Simulation summary

With GGA-PBE, we obtain for LiRaLaTe3 [Cmcm] a magnetic moment of 0.00 μB/atom.
With r²SCAN+U, we obtain for Ti2TaO6 [C2/m] a largest atomic moment of 0.34 μB, a magnetisation of 0.00 T and a lead of parallel spins over the best other order of -2 meV per magnetic atom.
Calculations on SrMnTc2O6 [Pc] with r²SCAN+U yield a largest atomic moment of 4.22 μB, a magnetisation of 0.00 T and a lead of parallel spins over the best other order of -197 meV per magnetic atom.
With GGA-PBE, we obtain for RbMnF4 [I4/mcm] a magnetic moment of 0.00 μB/atom.
Calculations on Mg3SbN [Pm-3m] with GGA-PBE yield a magnetic moment of 0.00 μB/atom.
Calculations on BiCuW2O8 [P-1] with r²SCAN yield a calculated band gap of 1.35 eV. Measurements on BiCuW2O8 (P-1) find a smallest direct gap of 1.95 eV (triclinic, powder, UV-vis absorption).
With HSE, we obtain for TlLuMo2O8 [P-3m1] a calculated band gap of 5.08 eV.
Calculations on K2Mg(CO3)2 [R-3m] with AFQMC on the volume (with the RPA's size correction and r²SCAN+rVV10's curve) yield a volume by AFQMC of 11.87 Å³ per atom and a bulk modulus by AFQMC of 53 GPa. Experimentally, it has a bulk modulus of 57 GPa (single crystal, synchrotron single-crystal XRD in a diamond-anvil cell).